Calculated properties

## rock-salt europium monotelluride in Fm-3m, No. 225
r2SCAN+rVV10 results
Eu-site μ$_{spin}$ magnitude (incl. SOC): 6.85 μ_B
total spin moment M$_{spin}$ with spin–orbit coupling (SOC): 6.98 μB per formula unit

## Zn$_{4}$Ag$_{3}$Cu$_{2}$ in C2/m, No. 12
r2SCAN results
ratio of absorption cross-section to particle volume for a small sphere suspended in water at wavelengths of 400 to 700 nm: 23 μm²/μm³
ratio of absorption cross-section to particle volume for a small sphere suspended in water at wavelengths of 700 to 1350 nm: 1.1 μm²/μm³

## C$_{12}$H$_{20}$CuN$_{12}$Na$_{2}$O$_{18}$ in P-1, No. 2
r2SCAN+rVV10 results
energy above the hull (EAH): 18 meV/atom
cohesive energy per atom: 4.78 eV per atom
calculated density: 2.06 g cm⁻³

## α-ZnP2 in P43212
r2SCAN results
basal-plane hole effective mass: 0.84 m_e
m*$_{h}$,∥c: 0.39 m_e
measured: ZnP2 (P21/c): hole mass 4.27 m_e (along a, exciton reflectivity and transmission spectra)